First-principles data

SevenNet-l3i5 (machine-learned potential) run on Al₃GaGe₄O₁₄ in P1, No. 1 finished: atomic volume = 12 A^3/atom
PBEsol run on HfZrAg in P4/nmm, No. 129, Au_Ag, 1 in 8 finished: N(E) within ~0.4 eV of E_F = 0.908 states/eV per atom
PBEsol run on Al₂Si₂SO₅ in Cm, No. 8 finished: calculated band gap = 4.4 eV
PBEsol run on Sc3AlN2 in P63/mmc, P substituting for N, 1 in 16 finished: substitution energy E_sub = 3.1 eV
r²SCAN+rVV10 run on V7Co in Im-3m, Mo substituting for V (next to 8 V), 1 in 28 finished: N(E) within ~0.4 eV of E_F = 1.172 states/eV per atom
MACE-MPA-0 (machine-learned potential) run on Ba₂AuP in R-3m, No. 166 finished: atomic volume = 38 A^3/atom
MS-PBEl run on ScZrIrAg in F-43m, neutral Zr vacancy, 32-atom cell, from the pure elements (remark: doubtful: it includes the strain energy of another functional's geometry) finished: defect formation enthalpy ΔH_f = 1.6 eV
HSE06 run on La₃B₂N₄(100) slab in Immm, No. 71, 3.6 Å film (remark: doubtful: it includes the strain energy of another functional's geometry) finished: surface energy σ = 0.9 J/m2
HSE06+D3(BJ) run on Hf₂PtS₄Se₂ in P3m1, No. 156, As_Se (next to 3 Hf), 12.5% As (remark: doubtful) finished: net μ_spin per cell = 0.000 μB, largest on-site spin moment = 0.000 μB
MGGAC run on Zr3MnAl3Si2 in P-62m, neutral Zr vacancy, 27-atom cell finished: N(E) within ~0.4 eV of E_F = 0.482 states/eV per atom, spin polarisation near the Fermi level = -8.74 %, net μ_spin per cell = 5.532 μB, largest on-site spin moment = 2.994 μB
r2SCAN run on Ta₂MoFe in Fm-3m, No. 225 finished: unit-cell parameter a = 6.265 angstrom, density ρ = 13.88 g/cc, mean distance to the closest neighbouring atom = 2.713 angstrom, minimum interatomic distance = 2.713 angstrom
r²SCAN+D3(BJ) run on HfPt₄Se₁₀ in P-3m1, No. 164, neutral Seᵢ, 45-atom cell finished: max. displacement of host atoms = 0.716 angstrom
HSE12 run on Sn2HgBi2 in P-1, (001) surface, 17.2 Å film (remark: doubtful) finished: vacuum work function = 4.2 eV
HSE12 run on orthorhombic perovskite YScO₃ finished: calculated minimum direct band gap = 6.940 eV
HISS+SOC run on RbIO₃(110) slab in Pmn2₁, No. 31, 10.9 Å film (remark: doubtful: it includes the strain energy of another functional's geometry) finished: surface energy σ = 0.2 J/m2
LDA run on HoSb in Fm-3m finished: N(E) within ~0.2 eV of E_F = 8.837 states/eV per atom, Fermi-surface average of v_F = 0.328 10⁵ m/s, spin polarisation near the Fermi level = -96.04 %, largest on-site spin moment = 3.641 μB [measured: ordered moment = 9.3 μB (for Ho)]
r2SCAN run on VWGeSi₃ in Amm2, No. 38, Mo_W, 1 in 6 finished: substitution energy E_sub = -0.4 eV
r2SCAN run on Ta₂SnO₆ in C2/m, No. 12 finished: atomic volume = 14 A^3/atom [measured: Ta2SnO6 (Cc): volume = 12.85 Å³/atom (diffraction)]
r²SCAN+rVV10 run on AlTiNbO6 in Cc, Cd substituting for Al, 1 in 4 finished: net μ_spin per cell = 1 μB, largest on-site spin moment = 0.686 μB
PBEsol run on Y₂PdGa in Fm-3m, No. 225 finished: compression modulus = 86 GPa
HSEsol run on MnPt3O6 in Cmmm, neutral O vacancy (4-fold site), 30-atom cell (remark: not the ground state) finished: calculated largest E_g near the Fermi energy = 0.262 eV, calculated energy of the lowest unoccupied state relative to the highest occupied state = 0.262 eV, net μ_spin per cell = 13 μB, largest on-site spin moment = 4.342 μB
rev-vdW-DF2 run on Al₂B₃As₃Sb₂ in Imm2, No. 44 (remark: doubtful: it includes the strain energy of another functional's geometry) finished: formation enthalpy = 0.2 eV atom⁻¹
mBEEF run on fct CoPt finished: N(E) within ~0.4 eV of E_F = 0.827 states/eV per atom, spin polarisation near the Fermi level = -62.75 %, largest on-site spin moment = 2.170 μB [measured: ordered moment = 1.7 μB (for Co, on a powder)]
PBEsol run on Nb₄Mn₃Fe in Pmmm, No. 47, neutral v_Mn (site 1 of 2), 32-atom cell finished: N(E) within ~0.4 eV of E_F = 0.715 states/eV per atom, spin polarisation near the Fermi level = 16.73 %, net μ_spin per cell = 1.893 μB, largest on-site spin moment = 0.966 μB